CdAs2 (I4122): theory against experiment

Melting point: calculated: r²SCAN 862.8 K | experiment: 621 °C, or 894 K (tetragonal); 900.5 K (congruent, maximum melting temperature, under 60 kPa vapor); 620 °C, or 893 K (phase diagram)
Hole mobility at 300 K: calculated: PBEsol on HSE06 bands+SOC 102.5 cm²/(V s) | experiment: 100 cm²/(V s) (300 K)
Lattice constant c: calculated: r²SCAN 4.711 Å; HSE 4.705 Å; GGA-PBEsol 4.672 Å | experiment: 4.678 Å; 4.67 Å (powder, X-ray diffraction)